Simulation summary

Fe4O9Ta2 (space group Cc)
functional: r2SCAN+U
atomic volume: 11.3 Å³/atom

C2N3Zr8 (space group C2/m)
functional: phonons alone in r2SCAN, at 300 K
r2SCAN electron mean free path at 300 K: 3.7 nm

FeMg30O32Pb (space group P4/mmm)
functional: r2SCAN+U
max. atomic moment: 3.28 Bohr magnetons
magnetization: 0.00 T
ferromagnetic stabilization energy relative to the lowest competing magnetic order: -3 meV per magnetic atom

Mg2AuInS4 (space group Cm), (110) surface
functional: DFT-r2SCAN
remark: perhaps lowered by a distortion
surface energy γ: 0.43 J m-2

AgSbS16F6 (space group C2/c)
functional: r2SCAN+rVV10
atomic volume: 21.2 Å³/atom
observed: volume 21.92 Å³/atom (diffraction)

Al2Cu2S3Te (space group C2)
functional: DFT-r2SCAN
highest principal lattice thermal conductivity (LTC) at 300 K from an r2SCAN phonon BTE calculation: 6.32 W m-1 K-1

delafossite AgScO2 (space group R-3m)
functional: Boltzmann equation in r2SCAN
Wigner coherence term as a fraction of the total lattice thermal conductivity at 300 K (r2SCAN, Boltzmann transport): 0.77 %
κL,max/κL,min at 300 K (r2SCAN, BTE): 1.31
lattice contribution to the thermal conductivity along the least conducting axis at 300 K, calculated by solving the BTE with the r²SCAN functional: 21.08 W m-1 K-1
average relative linewidth ⟨Γ/ω⟩ at 300 K from the r2SCAN phonon Boltzmann equation: 3.30 %
mean phonon thermal conductivity at 300 K calculated with the r2SCAN functional: 23.2 W m-1 K-1

Sr2Al7Ge (space group P4mm)
functional: DFT-r2SCAN
G-modulus: 30 GPa
tensile modulus: 77 GPa